First-principles data

- monoclinic Cu2ZnSnS2TeSe (Cm, #8): rev-vdW-DF2 density of states within about 0.4 eV of the Fermi energy 0.143 states/eV per atom
- tetragonal AgGaSnSe4 (I-4, #82): SG4 (remark: doubtful: it includes the strain energy of another functional's geometry) formation energy from the elements -0.36 eV atom⁻¹
- Ni3Sn-type Ni3In: PBEsol+SOC density of states within about 0.4 eV of the Fermi energy 1.215 states/eV per atom, largest on-site spin moment 0.167 μ_B, highest atom-resolved orbital moment m_L in absolute value 0.013 μ_B
- tetragonal ScNi2Si2 (I4/mmm, #139): HISS density of states within about 0.2 eV of the Fermi energy 0.419 states/eV per atom
- tetragonal Zr6Zn2AlIn3 (I4mm, #107): PET-OMAD-S (machine-learned potential) (remark: without LO-TO splitting) ω_max(Γ) 275 1/cm
- hexagonal NaGeSb (P63mc, #186): PBEsol formation energy from the elements -0.18 eV atom⁻¹
- monoclinic Mn2GaC (C2/m, #12): OFR2 computed E_g 0.00 eV
- monoclinic K2CaCl4 (C2/m, #12): PBEsol polycrystalline shear modulus in the Voigt-Reuss-Hill approximation 9.59 GPa, VRH-averaged elastic modulus E 24.15 GPa, isotropic Poisson ratio (VRH) 0.260, longitudinal sound velocity v_l (polycrystalline) 3.677 km s⁻¹, S-wave velocity of the polycrystalline material 2.095 km s⁻¹
- orthorhombic silicon carbide (Cmmm, #65), strained +2.25% in shear between [010] and [100]: LDA strain energy E_s 0.280 meV per atom, shear component of the stress tensor 0.301 GPa
- zinc-blende cadmium telluride (F-43m, #216): LDA electron effective mass m* 0.05 m0 [measured: electron mass 0.096 m_e]
- monoclinic CsKAgSb (P21/m, #11), -3.6% (001) biaxial strain, out-of-plane dimension fixed: r2SCAN strain energy E_s 12.76 meV per atom, mean in-plane stress (negative in compression) -1.642 GPa
- cubic SrAg5 (F-43m, #216), external pressure of 0.5 GPa: r2SCAN (remark: doubtful) density of states within about 0.2 eV of the Fermi energy 0.466 states/eV per atom
- monoclinic Ba2CdB2O6 (C2/m, #12), +1% uniaxial deformation along [010]: RS-DDH computed lowest direct band-gap energy E_dir 6.204 eV
- trigonal Ge3S3Se2Te (P3m1, #156): HSEsol+SOC density of states within about 0.2 eV of the Fermi energy 0.243 states/eV per atom
- orthorhombic AgPS3 (Immm, #71): HSE06 computed lowest direct band-gap energy E_dir 2.269 eV
- tetragonal Ti2MoNi (P4/mmm, #123): PBEsol elastic-constant Debye temperature T_D 360.1 K